Calculated properties

According to GGA-PBEsol, MgCdTeS (Cm, no. 8) (remark: doubtful) has a static k value of 9.3.
According to r²SCAN+D3(BJ), AsP3O4F4 (P1, no. 1) (remark: doubtful: it relaxed to a cell whose proportions differ from the given one's by over 8%) has a static k value of 4.6.
At the GGA-PBEsol level, InGa4N5 (R3m, no. 160) (remark: doubtful) shows a static k value of 11.8.
At the GGA-PBEsol level, Na3SrCa2AsSb2 (Amm2, no. 38) (remark: doubtful) shows a static k value of 18.5.
At the GGA-PBEsol level, BeHgS2 (P-4m2, no. 115) (remark: doubtful) shows a static k value of 16.5.
At the GGA-PBEsol level, InTaO4 (P21/c, no. 14) shows a static k value of 21.6.
According to r²SCAN, Pb3O4 (Pbam, no. 55) (+3% axial strain in the [010] direction) has a static k value of 24.2. Experimentally, unstrained Pb3O4 (P42/mbc) has a static permittivity of 20 (powder, 300 K, dielectric measurement).
At the r²SCAN+D3(BJ) level, Si3GeN4 (Pm, no. 6) shows a static k value of 8.2.
At the r²SCAN level, LaInO3 (P63/mmc, no. 194) (-3% axial strain along [11-20] at fixed cross-section) shows a static k value of 17.7. Experiment gives unstrained LaInO3 (orthorhombic perovskite, Pnma) a static permittivity of 23.7 (single crystal).
At the GGA-PBEsol level, La3Tl3SeS2Te3 (Cm, no. 8) shows a static k value of 20.0.
According to SOGGA, NaCa2AsO (P4/mmm, no. 123) (remark: doubtful) has a static k value of 24.6.
According to GGA-PBEsol, CdCN2 (R-3m) has a static k value of 12.2.
At the DFT-LDA level, Mg3CdS4 (P-43m) shows a static k value of 7.1.
According to GGA-PBEsol, NaYSeTe (R3m, no. 160) has a static k value of 15.0.
According to r²SCAN+D3(BJ)-ATM, ZnMgO2 (Pmmn, no. 59) has a static k value of 15.0.
According to GGA-PBEsol, Cs2AuAs (Cmcm, no. 63) (biaxially strained by -1.5% in the (001) plane) (remark: doubtful) has a static k value of 15.3.
According to GGA-PBEsol, Mg2Cd2STe3 (Pmm2, no. 25) (remark: doubtful) has a static k value of 9.6.
According to GGA-PBEsol, LiSnBr3 (P21/m, no. 11) ([100]–[010] shear strain: +2.25%) has a static k value of 14.7.
At the GGA-PBEsol level, KNa2P (Fm-3m) (remark: doubtful) shows a static k value of 17.9.
At the GGA-PBEsol level, CsRbCa2Bi2 (P4mm) (remark: doubtful) shows a static k value of 12.1.
According to GGA-PBEsol, AcBr2I (Cmcm, no. 63) (+2% axial strain in the [010] direction) has a static k value of 10.2.
According to r²SCAN, Mg5ZnS2Se2Te2 (P1, no. 1) has a static k value of 7.5.
According to r²SCAN, AgAlS2 (P63/mmc, no. 194) has a static k value of 9.4.
At the r²SCAN level, LiInO2 (I-42d, no. 122) shows a static k value of 7.8.